Calculated properties

[r2SCAN] TiPt8 (I4/mmm): a-axis length = 8.350 angstrom, unit-cell parameter c = 3.912 angstrom, theoretical density = 19.59 g/cm^3, nearest-neighbor distance averaged over all atoms = 2.726 angstrom, mean separation ⟨d⟩ between platinum and its 12 closest neighbors = 2.783 angstrom; vs observed: a = 8.312, c = 3.897 Å (diffraction)
[HSE06] thortveitite-type Sc2Ge2O7 (C2/m), Y substitutional on Sc (Y(Sc)), 1 of 6 replaced: a-axis length = 6.625 angstrom, b-axis lattice constant = 8.727 angstrom, unit-cell parameter c = 4.899 angstrom, avg. dopant–NN distance (6 neighbors) = 2.315 angstrom, lattice volume change on a per-atom basis = 1.062 %
[r2SCAN] Sr3SbO6 (R-3), Ta substitutional on Sr (Ta(Sr)) (site 1 of 2), 1 of 12 replaced: a-axis length = 5.917 angstrom, unit-cell parameter c = 14.42 angstrom, avg. dopant–NN distance (6 neighbors) = 2.015 angstrom, lattice volume change on a per-atom basis = -5.679 %
[PBEsol] double perovskite Sr2AlTaO6: a-axis length = 7.769 angstrom; vs observed: a = 7.795 Å (polycrystal)
[rVV10] ordered In0.75Ga0.25Se (P-1), Cd substitutional on In (Cd(In)) (site 3 of 3), 1 of 12 replaced: a-axis length = 4.054 angstrom, b-axis lattice constant = 7.038 angstrom, unit-cell parameter c = 16.92 angstrom, avg. dopant–NN distance (4 neighbors) = 2.678 angstrom, lattice volume change on a per-atom basis = -0.685 %
[r2SCAN] Co3Ni2Cu5 (P3m1): a-axis length = 2.491 angstrom, unit-cell parameter c = 20.56 angstrom
[r2SCAN] Be4FeSi (F-43m), Mn substituting for Fe, 1 in 8: a-axis length = 5.816 angstrom, avg. dopant–NN distance (16 neighbors) = 2.434 angstrom, lattice volume change on a per-atom basis = 0.317 %
[r2SCAN] FeAl5 (Pmma): a-axis length = 8.274 angstrom, b-axis lattice constant = 3.060 angstrom, unit-cell parameter c = 6.976 angstrom, theoretical density = 3.586 g/cm^3, nearest-neighbor distance averaged over all atoms = 2.479 angstrom, minimum atomic pair distance r_min = 2.445 angstrom
[PBEsol] Mn2Pt3Ni5 (P4/mmm): a-axis length = 2.685 angstrom, unit-cell parameter c = 17.11 angstrom
[r2SCAN] Hf6TiN7 (I4/mmm): a-axis length = 3.177 angstrom, unit-cell parameter c = 31.50 angstrom
[r2SCAN] Ge6Si5C3 (Cm), B substitutional on C (B(C)) (next to 4 Ge), 1 of 6 replaced: a-axis length = 25.84 angstrom, b-axis lattice constant = 3.533 angstrom, unit-cell parameter c = 5.229 angstrom, avg. dopant–NN distance (4 neighbors) = 2.099 angstrom, lattice volume change on a per-atom basis = 0.534 %
[r2SCAN] Nb5Pd2 (I4/mmm): a-axis length = 3.302 angstrom, unit-cell parameter c = 22.02 angstrom
[r2SCAN] Ba8CuGa2 (C2/m): a-axis length = 21.16 angstrom, b-axis lattice constant = 5.712 angstrom, unit-cell parameter c = 8.052 angstrom, lattice angle β of the conventional cell = 104.6 °
[r2SCAN] YbCoIn5 (P4/mmm): a-axis length = 4.537 angstrom, unit-cell parameter c = 7.449 angstrom; vs observed: a = 4.559, c = 7.433 Å (diffraction)
[PBEsol] orthorhombic perovskite ScAlO3, Er substitutional on Sc (Er(Sc)), 1 of 8 replaced: a-axis length = 5.239 angstrom, b-axis lattice constant = 7.224 angstrom, unit-cell parameter c = 4.948 angstrom, avg. dopant–NN distance (8 neighbors) = 2.337 angstrom, lattice volume change on a per-atom basis = 1.186 %
[r2SCAN+D3(BJ)] montroydite (HgO) (Pnma) (remark: doubtful): a-axis length = 6.640 angstrom; vs observed: a = 6.612, b = 5.52, c = 3.521 Å (on the paper's own axes)
[r2SCAN] BaLaCuS3 (Pnma), Cl substitutional on S (Cl(S)) (site 1 of 3), 1 of 24 replaced: a-axis length = 11.38 angstrom, b-axis lattice constant = 4.234 angstrom, unit-cell parameter c = 11.85 angstrom, mean separation between the doped site and its nearest neighbour (NN) = 2.852 angstrom, lattice volume change on a per-atom basis = 0.073 %
[PBEsol] UCu4Al8 (I4/mmm), Fe substitutional on Cu (Fe(Cu)), 1 of 8 replaced (remark: doubtful): a-axis length = 8.693 angstrom, unit-cell parameter c = 5.071 angstrom, avg. dopant–NN distance (10 neighbors) = 2.545 angstrom, lattice volume change on a per-atom basis = -0.971 %
[r2SCAN] Ba5In2Sn (Fmmm): a-axis length = 12.73 angstrom, b-axis lattice constant = 12.74 angstrom, unit-cell parameter c = 17.55 angstrom
[r2SCAN] AlB2-type TiB2 (P6/mmm), Ca substitutional on Ti (Ca(Ti)), 1 of 8 replaced: a-axis length = 3.051 angstrom, unit-cell parameter c = 3.310 angstrom, avg. dopant–NN distance (12 neighbors) = 2.471 angstrom, lattice volume change on a per-atom basis = 4.468 %
[r2SCAN] MgVO3 (Cmcm), Zn substitutional on vanadium (Zn(V)), 8.33% Zn-doped: a-axis length = 5.238 angstrom, b-axis lattice constant = 10.15 angstrom, unit-cell parameter c = 5.218 angstrom, mean separation between the doped site and its nearest neighbour (NN) = 1.751 angstrom, lattice volume change on a per-atom basis = 0.104 %
[r2SCAN] Ca4Ag2ZnGa (R-3m): a-axis length = 5.183 angstrom, unit-cell parameter c = 25.50 angstrom, theoretical density = 4.292 g/cm^3, nearest-neighbor distance averaged over all atoms = 3.165 angstrom, minimum atomic pair distance r_min = 3.159 angstrom
[PBEsol] MnFe5Ni6 (P4/mmm), Pt substituting for Ni (site 2 of 3), 8.33% Pt: a-axis length = 2.483 angstrom, unit-cell parameter c = 21.32 angstrom, avg. dopant–NN distance (12 neighbors) = 2.546 angstrom, lattice volume change on a per-atom basis = 2.359 %
[r2SCAN] ordered Ba0.5Ca0.5IrN (P-4m2), Na substitutional on Ca (Na(Ca)), 1 of 4 replaced: a-axis length = 3.738 angstrom, unit-cell parameter c = 7.930 angstrom, avg. dopant–NN distance (4 neighbors) = 2.534 angstrom, lattice volume change on a per-atom basis = -0.263 %